First-principles data

In the lab, Fe3Sn (P63/mmc) shows a volume of 13.98 Å³/atom (diffraction). Calculations on D019 Fe3Sn (space group P63/mmc) with OFR2 yield an atomic volume of 13.4 Å3/atom. Experimentally, GaTe (C2/m) has a volume of 29.94 Å³/atom (diffraction). Calculations on rock-salt gallium(II) telluride with hybrid DFT (HSE06) yield an atomic volume of 25.0 Å3/atom.